We ran PET-OMat-S (machine-learned potential) on MgFeAu [Amm2] (at a pressure of 5 GPa) and found that its average volume per atom is 15.3 Å3/atom.
When NaNbO3 [Amm2] is calculated with revPBE, the average volume per atom is 13.0 Å3/atom. Experiment gives NaNbO3 (Pbcm) a volume of 11.92 Å³/atom (diffraction).
When HfSiO₄ [R3̄m] (under biaxial strain of +1.5% in the (0001) plane) is calculated with HSE06@PBE, the theoretical band gap is 6.31 eV. In the lab, unstrained HfSiO4 (amorphous) shows a band gap of 6.0 eV.
We ran DFT (PBEsol) on GeSiN2O [Cm] (+1.5% uniaxial strain along [100]) and found that its average volume per atom is 13.0 Å3/atom.